At the PET-OMAD-S (machine-learned potential) level, Ga₄PAs₂Sb (I4̄2m) shows a shear modulus (Hill average) of 38.65 GPa, a Young's modulus (Hill average) of 96.27 GPa, an elastic constant C11 of 99.10 GPa, an elastic constant C12 of 44.25 GPa, an elastic constant C13 of 46.25 GPa and an elastic constant C33 of 95.67 GPa.

According to PBEsol+D3, BaFCl (P4/nmm) has a hole mass (harmonic mean over directions) of 1.421 m_e.

At the vdW-DF-cx level, MgZn₂O₃ (P3m1) (+0.75% equibiaxial strain in (0001)) shows a calculated band gap of 1.38 eV. As measured, MgZn2O3 (alloy, P63mc) has a band gap of 3.99 eV (film, optical transmission).

According to MACE-MPA-0 (machine-learned potential), PrMnCo (Ima2) (+2.4% biaxial strain in the (001) plane, other dimensions held) (remark: doubtful: it relaxed to a cell whose proportions differ from the given one's by over 8%) has an energy relative to the unstrained cell of 9.875 meV/atom and a mean in-plane stress, positive in tension of 3.470 GPa.

At the DFT (PBEsol) level, Pb₂ZrHfO₆ (P4/mmm) (fixed Pb₂ZrTiO₆ cell) shows a mean distance to the nearest neighbour of 2.180 Å and a mean distance from the Hf site to its 6 nearest neighbours of 2.016 Å.

According to r²SCAN+rVV10, TiZrGe2 (P-6m2) has a density of states at the Fermi level of 0.683 states/eV per atom and a mean Fermi velocity of 4.301 10⁵ m/s.

According to DFT (r2SCAN), LaRh2As2 (P4/nmm) (+1.5% biaxial strain in the (001) plane) has a lattice constant a of 4.391 Å, a lattice constant c of 9.767 Å, a density of 8.722 g/cm³, a mean distance to the nearest neighbour of 2.636 Å, a shortest distance from As to its first shell of neighbours of 2.456 Å and a longest distance from As to its first shell of neighbours of 2.557 Å. In the lab, unstrained LaRh2As2 (CaBe2Ge2-type tetragonal, P4/nmm) shows a = 4.314, c = 9.88 Å (300 K, x-ray diffraction).

At the MACE-MPA-0 (machine-learned potential) level, AgNi₂In (F4̄3m) shows a formation energy of 0.11 eV/atom.

According to DFT (PBE), AuCu₉Ga₂ (P3m1) (remark: doubtful) has a density of 9.314 g/cm³.

At the MACE-MPA-0 (machine-learned potential) level, Hf₂TiVO₈ (P2) (remark: without LO-TO splitting) shows a highest zone-center phonon of 736 cm-1.

At the PET-OMAD-S (machine-learned potential) level, MgSe₂ (P6₃/mmc) shows a volume of 24.4 Å³/atom.

According to SCAN, 3C-SiC (F-43m) (-0.5% biaxial strain in the (001) plane) has a volume of 10.3 Å³/atom. In the lab, unstrained SiC (F-43m) shows a volume of 10.35 Å³/atom (diffraction).